Computed values

Within GGA-PBE, BaFCl in P4/nmm is found to have a volume per atom of 24 Å³/atom. As measured, BaFCl (P4/nmm) has a volume of 23.56 Å³/atom (diffraction).

Within GGA-PBE, cubic Laves phase LuCo$_{2}$ in Fd$\bar{3}$m is found to have a volume per atom of 15 Å³/atom. As measured, it has a volume of 15.06 Å³/atom (diffraction).

Within r²SCAN, La$_{2}$MnNiO$_{6}$ in Fm$\bar{3}$m is found to have a volume per atom of 11 Å³/atom.

ordered HgS$_{0.5}$Se$_{0.5}$ in P3m1 (-1% biaxial strain in the (0001) plane) was studied in WC, where its volume per atom equals 28 Å³/atom.

Within GGA-PBEsol, CoAgCu$_{2}$Al$_{6}$ in P3m1 (+0.8% uniaxial strain along [0001]) is found to have a volume per atom of 15 Å³/atom.

Na$_{2}$VAlO$_{4}$ in C2/m (spins ferromagnetic) was studied in GGA-PBE, where its volume per atom equals 10 Å³/atom.

Within DFT-LDA, B11 TiAg in P4/nmm is found to have a volume per atom of 16 Å³/atom. Experiment gives TiAg (P4/mmm) a volume of 17.17 Å³/atom (diffraction).

Within MACE-MPA-0 (machine-learned potential), ordered Sr$_{0.5}$Ca$_{0.5}$AlO$_{3}$ in P4/mmm is found to have a volume per atom of 11 Å³/atom.

Within GGA-PBEsol, Ni$_{3}$Pb$_{2}$Se$_{2}$ shandite (+0.75% biaxial strain in the (10-10) plane) is found to have a volume per atom of 18 Å³/atom. Experiment gives unstrained Ni3Pb2Se2 (R-3m) a volume of 18.59 Å³/atom (diffraction).

AuAgMg$_{2}$ in P4/mmm was studied in GGA-PBEsol, where its volume per atom equals 17 Å³/atom.

ordered Sc$_{0.5}$In$_{0.25}$Ga$_{0.25}$N in P2/m was studied in DFT-LDA, where its volume per atom equals 11 Å³/atom.

Within GFN1-xTB (tight binding), 2H-Si$_{0.5}$Ge$_{0.5}$ (-1% uniaxial strain along [1-100]) is found to have a volume per atom of 23 Å³/atom.

La2FeAlO6 in R-3 (+1.5% biaxial strain in the (0001) plane) was studied in SevenNet-l3i5 (machine-learned potential), where its volume per atom equals 12 Å³/atom.

Within PET-OMAD-S (machine-learned potential), Ru2GaBi in P21 is found to have a volume per atom of 16 Å³/atom.

TiNbN$_{2}$ in P4/mmm (+1.6% biaxial strain in the (110) plane) was studied in CHGNet 0.3.0 (machine-learned potential), where its volume per atom equals 10 Å³/atom.

In$_{5}$GaPAs$_{5}$ in P3m1 (+0.75% biaxial strain in the (0001) plane) was studied in PET-OMat-S+D3(BJ) (machine-learned potential), where its volume per atom equals 27 Å³/atom.

Within GGA-PBEsol, ZrSi$_{4}$C$_{3}$Ge$_{2}$ in P3m1 is found to have a volume per atom of 14 Å³/atom.

Within GFN1-xTB (tight binding), SnSi$_{5}$ in P3m1 is found to have a volume per atom of 23 Å³/atom.

W4S7Se in P3m1 (at 1 GPa) was studied in PBE+D3(BJ), where its volume per atom equals 17 Å³/atom.

SrRuO3 in I4/mcm (-1.6% biaxial strain in the (001) plane) was studied in GGA-PBEsol, where its volume per atom equals 12 Å³/atom. When unstrained SrRuO3 (Pnma) is measured, the volume is 12.08 Å³/atom (diffraction).

MgZn$_{2}$Se$_{3}$ in Imm2 was studied in DFT-LDA, where its volume per atom equals 23 Å³/atom.

MnFe$_{2}$ in P$\bar{3}$m1 (-1.5% biaxial strain in the (10-10) plane) was studied in GGA-PBE, where its volume per atom equals 11 Å³/atom.

MnTi$_{2}$O$_{4}$ in Fd$\bar{3}$m was studied in PET-OMat-S (machine-learned potential), where its volume per atom equals 12 Å³/atom.

Within DFT-LDA, L10 NiPt is found to have a volume per atom of 12 Å³/atom.

ordered Sc$_{0.5}$Al$_{0.5}$N in P4/mmm was studied in optB86b-vdW, where its volume per atom equals 10 Å³/atom.

ordered In$_{0.5}$Ga$_{0.5}$S$_{0.25}$Se$_{0.75}$ in P3m1 (at 0.5 GPa) was studied in PET-MAD-S 1.6+D3(BJ) (machine-learned potential), where its volume per atom equals 26 Å³/atom.

SnSi4C5 in P3m1 was studied in GGA-PBEsol, where its volume per atom equals 11 Å³/atom.

Within SevenNet-l3i5 (machine-learned potential), nickel monoxide in Fm$\bar{3}$m (remark: not the ground state) is found to have a volume per atom of 9 Å³/atom. Measurements on it find a volume of 9.11 Å³/atom (diffraction).

InGaNAs in P3m1 (+1.6% biaxial strain in the (0001) plane) was studied in PET-MAD-S 1.6 (machine-learned potential), where its volume per atom equals 19 Å³/atom.

Within GGA-PBE, ordered Hf$_{0.5}$Ti$_{0.5}$O$_{2}$ in P2/c (+1.6% biaxial strain in the (001) plane) is found to have a volume per atom of 12 Å³/atom.

Within GGA-PBE, MgTlH$_{3}$ in Pm$\bar{3}$m (+3% biaxial strain in the (110) plane) is found to have a volume per atom of 14 Å³/atom.

FeCoZnSi in F$\bar{4}$3m (at 6 GPa) was studied in SCAN, where its volume per atom equals 11 Å³/atom.